DFT results

Crystal	Space group	System	Functional	Calculated smallest direct gap [eV]	experimental value
cubic BAs	F-43m	+1.2% biaxial strain in the (110) plane	GFN1-xTB (tight binding)	3.211	unstrained BAs (zinc blende, F-43m): smallest direct gap = 4.12 eV (300 K, spectroscopic ellipsometry)
SnHfO$_4$	Cmmm, No. 65	-	PBE0@PBE	4.894	-
Sr2NCl	R-3m	-	HSE06@PBE	3.015	-
Ba$_2$ZnTeO$_6$	Fm$\bar{3}$m, No. 225	-	DFT-PBEsol	0.772	-
AgPN$_2$	I$\bar{4}$2d, No. 122	-	DFT-PBEsol	2.665	-
GaAlAs$_2$	P3m1, No. 156	-	HSE06@PBE	1.464	-
MgZnSe$_2$	P3m1, No. 156	-	HSE03	2.577	-
BaAlGeH	P3m1, No. 156	+1% equibiaxial strain in (0001)	HSE06@PBE	1.655	-
K2Te	Fm-3m	-1% uniaxial strain along [001]	HSE06@PBE	2.904	-
InAl$_2$As$_2$Sb	I$\bar{4}$m2, No. 119	-	DFT-PBE	0.481	-
β-cristobalite silica	I$\bar{4}$2d, No. 122	+1.5% equibiaxial strain in (001)	DFT-PBEsol	5.769	unstrained SiO2 (P42/mnm): optical gap = 8.75 eV (single crystal, 290 K, optical absorption threshold)
CaMg$_2$Sb$_2$	P$\bar{3}$m1, No. 164	under an applied pressure of 3 GPa	DFT (LDA)	1.375	-